Crystal	Space group	System	observed	Functional	Result
Ag3Al5S9	P2_1, No. 4	-	-	r2SCAN+rVV10	V/N 21.2 Å³ per atom
Fr2O	P-3m1, No. 164	-	-	r2SCAN+rVV10	K0 14 GPa
InGa3O6	P-1	-	-	r2SCAN meta-GGA	K0 165 GPa
Si2O3Cl2	R-3	-	-	r2SCAN+rVV10	calculated density 2.16 g cm⁻³; energy above the convex hull of competing phases 34 meV per atom; cohesive energy Ec 5.44 eV atom⁻¹
CaAl2S4	R-3m, No. 166	-	-	rev-vdW-DF2	V/N 22.2 Å³ per atom
Hf3Zr4TaC4N4	P6_3/mmc, No. 194	-	-	r2SCAN meta-GGA	ΔEf -1.48 eV atom⁻¹
Hf(CN2)2	Pbcn, No. 60	-	-	the study of doping limits (r2SCAN, against HSE06's band edges)	n-type doping limit below the CBM 0.38 eV
Al3GeP2	I-4m2	-	-	r2SCAN meta-GGA	magnetization M 0.00 μB/atom
pyrite-type SiO2	Pa-3, No. 205	-	SiO2 (cristobalite): formation enthalpy -909.5 kJ/mol (298 K, marked uncertain)	r2SCAN meta-GGA	ΔEf -2.47 eV atom⁻¹
Mn5Si	C2/m, No. 12	-	-	r2SCAN meta-GGA	calculated density 6.69 g cm⁻³; energy above the convex hull of competing phases 59 meV per atom; cohesive energy Ec 3.60 eV atom⁻¹; electronic DOS g(EF) 0.53 per eV per atom
SrCu4As2	R-3m, No. 166	-	-	r2SCAN meta-GGA	ΔEf -0.41 eV atom⁻¹
Mg2Pt3O8	P4332	-	-	r2SCAN meta-GGA	magnetization M 0.00 μB/atom
Zr3Tl2C2	R-3m, No. 166	-	-	r2SCAN meta-GGA	magnetization M 0.00 μB/atom
Hg3BeSe4	I-42m, No. 121	-	-	r2SCAN+rVV10	ΔEf -0.39 eV atom⁻¹
A15 Mo3Ir	-	-	-	DFT (PBEsol)	K0 306 GPa
Rb2GdScO4	Pbcm, No. 57	-	-	an estimate of Ce³⁺'s light (PBEsol ΔSCF and a learned potential's force constants)	estimated Stokes shift for trivalent cerium 0.23 eV; estimated FWHM of each of the two Ce³⁺ emission bands at 300 K 211 meV
LiZr2Ta3N6	P6_3/mcm, No. 193	-	-	r2SCAN meta-GGA	K0 284 GPa
27H-SiC	-	-	SiC (6H, P63mc): band gap 3.0 eV (indirect)	HSE06 hybrid DFT	computed electronic band gap 2.04 eV
NiPd4Pt8Al	P4/mbm	(103) surface	-	PET-MAD	machine learning force field (MLFF) energy of nondissociative H2O adsorption at MLFF-relaxed geometries -0.71 eV
YScMg6	Fm-3m, No. 225	-	-	r2SCAN meta-GGA	largest atom-resolved magnetic moment 0.55 Bohr magnetons; net magnetization 0.02 T; modulus of the electron spin polarization P(EF) 16 %
SrMgGe	P4/nmm, No. 129	-	-	r2SCAN meta-GGA	shear modulus 33 GPa; Young's modulus 80 GPa
ScPdSi	Pnma, No. 62	-	-	r2SCAN meta-GGA	ΔEf -1.01 eV atom⁻¹
Sc5Ta2N5	I4/mmm, No. 139	isolated O impurity	-	r2SCAN meta-GGA	heat of solution of oxygen on the nitrogen sublattice -6.87 eV; N-site substitutional solution enthalpy of O at solute saturation 0.14 eV; volume change per O atom substituting for N -1.8 Å3
La2TiIrO6	P2_1/c, No. 14	-	-	r2SCAN meta-GGA	K0 189 GPa